First-principles data

marcasite-type NiSe2 (Pnnm), (100) surface, 4.8 Å film; r2SCAN+rVV10; DOS within ~0.2 eV of EF: 0.920 states/eV per atom
InRhF6 (R-3), point defect Co_Rh, on 1 of 4 sublattice sites; DFT-PBEsol; calculated HOMO-LUMO gap: 0.000 eV
Nb3AsP2 (Fdd2), (010) surface, 7.1 Å film; DFT-r2SCAN; surface energy per unit area: 2.03 J/m^2
BaSr2CrF8 (P-1), neutral point defect Cu_i, calculated in a cell of 36 atoms; DFT-HSE06; max. displacement of host atoms: 1.602 Å
V2Pt (Fmmm), (001) surface, 5.9 Å film; DFT-HSE06; electron work function: 4.66 eV
Nb2Cr3Si (P63/mmc), point defect Ge_Si, on 1 of 6 sublattice sites; DFT-r2SCAN; lattice constant a: 4.835 Å; c lattice constant: 8.141 Å; average bond length at the dopant site (6 nearest neighbors): 2.514 Å; relative change in volume per atom: 0.389 %
In3AlAs4 (R-3m), Pb substituting for In (site 2 of 2), 1 in 12; DFT-PBEsol; DOS within ~0.4 eV of EF: 0.471 states/eV per atom
WMo2Se4Te2, point defect Bi_Se (site 2 of 4) in a sheet, on 1 of 12 sublattice sites; DFT-HSE06 (remark: doubtful); ionization energy: 5.69 eV
Pb2CdSe2Te (P-3m1), (10-10) slab, film thickness 11.1 Å; DFT-HSE06; calculated Eg^dir: 1.387 eV
Rb2PBr5 (I4mm), (100) surface, 11.6 Å film; WC (remark: doubtful: it includes the strain energy of another functional's geometry); surface energy per unit area: 0.12 J/m^2
Co2ZnSi, (110) film, about 11 Å thick (on the ordered crystal's own axes), with Ni for the outermost Co; DFT-PBEsol; calculated VBM–CBM gap: 0.00 eV
Sc2AgGa2 (C2/m), point defect Zr_Sc (next to 4 Ag and 6 Ga), on 1 of 12 sublattice sites; MVS; DOS within ~0.4 eV of EF: 0.557 states/eV per atom
Cd2HgS2Se (Imm2), point defect As_Se, on 1 of 5 sublattice sites; DFT (LDA) (remark: doubtful: it includes the strain energy of another functional's geometry); substitution energy: 1.76 eV
skippenite (Bi2Se2Te), point defect Cd_Bi, on 1 of 14 sublattice sites; HSE06+D3(BJ) (remark: doubtful: it includes the strain energy of another functional's geometry); substitution energy: 0.37 eV
Pb4Cd3S5Te2 (P1), neutral point defect Te_Pb (site 2 of 4), calculated in a cell of 28 atoms; DFT-HSE06; calculated largest Eg near the Fermi energy: 1.108 eV; calculated HOMO-LUMO gap: 1.108 eV
Cs2SrZn2S4 (C2/m), (010) slab, film thickness 6.1 Å; DFT-HSE06; calculated VBM–CBM gap: 1.72 eV
strontium gallate (I-42d), neutral point defect V_O, 28-atom cell, μi = μi(pure element); DFT (LDA) (remark: doubtful: it includes the strain energy of another functional's geometry); defect formation energy: 4.97 eV
barium zincate (P3121); PET-OMat-S+D3(BJ) (machine-learned potential); cell volume per atom: 17.2 Å3/atom; vs experiment: volume = 16.84 Å³/atom (diffraction)
Hf2TaSSe5, neutral point defect V_Hf (next to 2 S and 4 Se) in a sheet, calculated in a cell of 27 atoms; DFT-r2SCAN (remark: doubtful); electron work function: 5.97 eV
AuAg3In8 (Pm-3m); DFT-PBEsol; DOS within ~0.4 eV of EF: 0.354 states/eV per atom
Sr5Au2Ag (Fmmm), Cu substituting for Au (site 2 of 2), 1 in 8; optB88-vdW; DOS within ~0.4 eV of EF: 0.618 states/eV per atom
β-Si3N4 (P63/m); PBEsol+D3 (remark: doubtful: it includes the strain energy of another functional's geometry); formation energy: -1.23 eV atom⁻¹; vs experiment: formation enthalpy = -828 kJ/mol (powder, 298.15 K, fluorine combustion calorimetry)
HfMo3Se2Te6 (P3m1); optB88-vdW; DOS within ~0.4 eV of EF: 0.267 states/eV per atom
Sc3PdGa2, thin film exposing the (101) face, thickness ≈ 9 Å, indexed as {310} in the underlying cubic cell, Pb substituted for the outermost Ga; DFT-HSE06; calculated VBM–CBM gap: 0.00 eV
La5Si2Te (Fmmm), neutral point defect V_La (site 2 of 3), 32-atom cell, μi = μi(pure element); DFT-r2SCAN (remark: doubtful: this method may have relaxed the cell to another structure than the given one); defect formation energy: 1.54 eV
MgIn2 (C2/c), (001) slab, film thickness 20.6 Å; vdW-DF3-opt2; DOS within ~0.2 eV of EF: 0.388 states/eV per atom
Fe3Si4 (C2/m), (001) slab, film thickness 4.4 Å; SevenNet-l3i5 (machine-learned potential); surface energy per unit area: 2.32 J/m^2
Na2CdGeO4 (I-4), (100) slab, film thickness 12.8 Å; DFT-HSE06; calculated Eg^dir: 3.117 eV
Li8SrCaBi4 (P2/m); DD-RSH-CAM; strong-absorption onset (α = 10 μm⁻¹): 2.010 eV; reflectivity at 589 nm: 42.48 %; index of refraction at 589 nm: 4.645; imaginary part of the refractive index at 589 nm: 0.661; index of refraction at 193 nm: 0.814; imaginary part of the refractive index at 193 nm: 1.994
TaNb14Sn (P4/mmm), neutral point defect V_Nb (site 2 of 5), calculated in a cell of 32 atoms; vdW-DF2; DOS within ~0.4 eV of EF: 1.110 states/eV per atom
RbCuFCl2 (I4/mcm), (100) surface, 7.3 Å film; DFT-PBEsol; surface energy per unit area: 0.20 J/m^2
Ca3Au8Sn3 (P-1), neutral point defect Sn_Ca (next to 12 Au and 4 Sn), calculated in a cell of 28 atoms; HSE12s; DOS within ~0.4 eV of EF: 0.328 states/eV per atom